CsPbCl3 (space group Pnma) was studied in GGA-PBEsol, where its ρ<sub>calc</sub> equals 4.587 g/cm^3, its average nearest-neighbour interatomic distance equals 2.938 Å, its a equals 9.185 Å, its length of lattice vector b equals 4.399 Å, its cell length c equals 16.00 Å and its nearest-neighbor distance averaged over Cl atoms equals 2.836 Å. In experiments on it, the density is 4.24 g/cm³ (orthorhombic, 298 K) and a = 7.899, b = 11.246, c = 7.896 Å (orthorhombic perovskite (GdFeO3-type), 300 K, Pnma setting, powder XRD, on the paper's own axes). tetragonal BGaSb<sub>2</sub> (space group P-4m2) was studied in GGA-PBE, where its volume equals 23.8 Å³/atom. A freestanding sheet of Al<sub>2</sub>SeTe was studied in r²SCAN (remark: doubtful), where its E<sub>vac</sub> − E<sub>CBM</sub> equals 3.57 eV. Within HSE06@PBE, a (0001) slab of low quartz (silica) (t<sub>film</sub> = 16.4 Å) is found to have a calculated band-gap energy of 5.73 eV. Experimentally, bulk SiO2 (quartz, P3121) has a band gap of 9.0 eV (approximate). Within HSE, rock-salt sodium hydride(110) surface (t<sub>film</sub> = 8.5 Å) is found to have an ionization potential (IP) of 4.73 eV. A (0001) slab of hexagonal indium (In) (space group P6<sub>3</sub>/mmc) (t<sub>film</sub> = 5.4 Å) was studied in PBEsol+SOC, where its work function Φ equals 4.10 eV. Experimentally, In (I4/mmm) has a work function of 4.2 eV (clean surface in vacuum). Within AM05, orthorhombic CSi<sub>11</sub> (space group Pmm2) is found to have a volume of 18.3 Å³/atom. Within GGA-PBEsol, magnesium oxide (MgO) is found to have a polycrystalline longitudinal elastic wave velocity v<sub>l</sub> of 9.496 km s⁻¹, a transverse elastic wave velocity in the polycrystal of 5.994 km s⁻¹ and an elastic Debye temperature θ<sub>D</sub> of 927.6 K. Experimentally, it has a longitudinal speed of sound of 9.696 km/s (rock salt, 293 K, Hill average of single-crystal constants, resonance), a transverse speed of sound of 6.041 km/s (periclase, single crystal, 298 K, isotropic average from single-crystal data) and a Debye temperature of 946 K (limit as T approaches 0 K).